Crystal	Space group	Case	Functional	Remark	Result	lab value
SnGe2Si2	Imm2	neutral Ge interstitial, 30-atom cell	DFT-r2SCAN	-	largest displacement magnitude among host-lattice atoms 0.231 angstrom	-
Hf$_{2}$S$_{3}$Se	#11	-	r2SCAN+D3(BJ)	-	formation energy -1.81 eV atom⁻¹	-
orthorhombic LaInO$_{3}$	-	-	DFT-r2SCAN	-	a-axis length 5.957 angstrom; length of lattice vector b 8.257 angstrom; c lattice constant 5.736 angstrom; mass per unit volume 7.104 g/cm³; average nearest-neighbor distance ⟨d$_{NN}$⟩ 2.212 angstrom; mean nearest-neighbour (NN) distance of lanthanum for a coordination number of 8 2.629 angstrom	a = 5.94, b = 8.216, c = 5.723 Å (295 K, diffraction, on the paper's own axes)
platinum silver bismuth oxide PtAgBi$_{2}$O$_{6}$	#146	phosphorus-on-oxygen substitution (4-fold site), 1 of 18 replaced	DFT-r2SCAN	doubtful: the average over energy may be far from the value at the Fermi level itself, and can even change the other way	DOS near E$_{F}$ (about ±0.4 eV) 0.235 states/eV per atom	-
Ba-In-Ga compound Ba$_{3}$In$_{3}$Ga$_{2}$	#194	-	DFT-r2SCAN	-	a-axis length 6.264 angstrom; c lattice constant 14.90 angstrom	-
potassium silver ruthenium chloride KAgRuCl$_{6}$	#149	neutral helium interstitial, 27-atom supercell	CAM-B3LYP	-	calculated energy separation between the highest filled and lowest empty states 4.229 eV; net μ$_{spin}$ per cell 6 Bohr magnetons; highest spin magnetic moment among all atomic sites 1.566 Bohr magnetons	-
La-Pd-Sn compound LaPdSn	#62	(001) facet, 7.9 Å thick film	r2SCAN+SOC	-	WF 2.89 eV	-
HfRh4NiZn2	P4/mmm	neutral Zn-on-Rh antisite, 32-atom cell, from the pure elements	PET-OMat-S (machine-learned potential)	-	formation energy 0.51 eV	-
AgInSe2	Pna21	(010) surface, 8.5 Å film	PBEsol+D3	-	ionization potential 5.56 eV	-
HfZrS$_{2}$Se$_{2}$	#12	-	r2SCAN+D3(BJ)	-	electron effective mass 0.61 mₑ	-
manganese copper telluride MnCu$_{3}$Te$_{4}$	#215	-	DFT (LDA)	-	formation energy -0.05 eV atom⁻¹	-
Pt7Cu5	Pmm2	-	DFT-HSE06	-	formation energy -0.17 eV atom⁻¹	-
zinc bismuth oxide ZnBi$_{2}$O$_{6}$	#162	neutral bismuth self-interstitial, 27-atom supercell	DFT (LDA)	doubtful: the cells may differ in a second way, such as a distortion that only some of them made, so their differences needn't come from the stated change	calculated energy separation between the highest filled and lowest empty states 0.000 eV	-
Au-In compound Au$_{7}$In$_{3}$	#165	-	PET-MAD-S 1.6 (machine-learned potential)	-	incompressibility 88 GPa	-
iron oxide Fe$_{5}$O$_{8}$	#12	(110) facet, 14.3 Å thick film	DFT-HSE06	doubtful: the run may have ended in a false, metastable or unconverged electronic or spin state	net magnetic moment μ 1.44 μ_B/atom	-
nickel arsenide Ni$_{5}$As	#12	antimony-on-arsenic substitution, 1 of 6 replaced	DFT-r2SCAN	-	a-axis length 5.072 angstrom; length of lattice vector b 6.887 angstrom; c lattice constant 7.643 angstrom; ⟨d$_{NN}$⟩ (dopant site, 8-fold coordination) 2.510 angstrom; per-atom volume change ΔV/V$_{0}$ 0.852 %	-
Sb2SSe2	C2/m	-	HSE06+D3(BJ)	-	absorption edge at α = 10 μm⁻¹ 1.370 eV; 589 nm reflectivity 54.27 %; index of refraction n for 589 nm light 5.619; absorption index k at 589 nm 2.312; index of refraction n for 193 nm light 0.874; absorption index k at 193 nm 1.609	-
RhPd4Zn5	P4/mmm	(101) surface, 8.9 Å film	DFT-PBEsol	-	WF 4.39 eV	-
Fe-Pt-Pd compound FePt$_{4}$Pd	-	slab cut parallel to the (101) plane, ~11 Å thick, outermost Pt replaced by Ni	HSE12s	doubtful	WF 4.25 eV	-
B2 CoGa	#221	lithium-on-gallium substitution, 1 of 16 replaced	HISS	-	DOS near E$_{F}$ (about ±0.4 eV) 0.148 states/eV per atom	-
Ti-Cu-Bi compound Ti$_{4}$CuBi$_{2}$	#140	(101) facet, 4.4 Å thick film	DFT-HSE06	-	WF 4.20 eV	-
potassium thallium gold telluride KTlAu$_{2}$Te$_{2}$	#164	neutral thallium vacancy defect, 24-atom supercell, elemental reference states	DFT-r2SCAN	-	formation energy 0.84 eV	-
Al6AsSb5	C2	-	DFT-PBEsol	-	directional harmonic mean hole mass ⟨1/m$_{h}$*⟩⁻¹ 0.204 mₑ; G$_{VRH}$ 30.36 GPa; modulus of elasticity (Hill average) 77.20 GPa; Poisson's ratio (Voigt–Reuss–Hill average) 0.271; Vickers hardness (empirical model) 4.584 GPa	-
Ta-Nb-Sn compound TaNbSn	#107	(100) facet, 8.8 Å thick film	r2SCAN+SOC	-	specific surface energy 2.21 J m⁻²	-
Co-Pd compound Co$_{6}$Pd	#139	(100) facet, 6.3 Å thick film	r2SCAN+rVV10	-	WF 4.50 eV	-
barium magnesium oxide BaMgO$_{2}$	#62	(001) facet, 6.0 Å thick film	SevenNet-0 (machine-learned potential)	-	specific surface energy 0.72 J m⁻²	-
Ni3In4	C2/m	(001) surface, 9.8 Å film	DFT-HSE06	-	calculated band gap 0.00 eV	-
niobium tungsten aluminum carbide Nb$_{3}$WAl$_{2}$C$_{2}$	#156	silicon-on-carbon substitution (next to 6 Nb), 1 of 8 replaced	DFT-PBEsol	-	DOS near E$_{F}$ (about ±0.4 eV) 0.398 states/eV per atom	-
lanthanum palladium gold germanide LaPdAuGe$_{2}$	#129	(100) facet, 4.4 Å thick film	HSE12	doubtful: it includes the strain energy of another functional's geometry	specific surface energy 1.11 J m⁻²	-
Ta-Co-Al compound Ta$_{2}$Co$_{3}$Al$_{3}$	#115	-	PBEsol+DMFT	-	maximum long-time d-shell magnetic moment in the paramagnetic phase 0.494 Bohr magnetons; instantaneous d-shell moment (maximum over sites) 1.515 Bohr magnetons	-
Ti$_{8}$CN$_{4}$	#166	-	DFT-r2SCAN	-	DOS near E$_{F}$ (about ±0.4 eV) 0.510 states/eV per atom	-
Zr$_{2}$NbCN$_{2}$	#139	neutral niobium vacancy defect, 30-atom supercell	optB88-vdW	-	DOS near E$_{F}$ (about ±0.4 eV) 0.229 states/eV per atom	-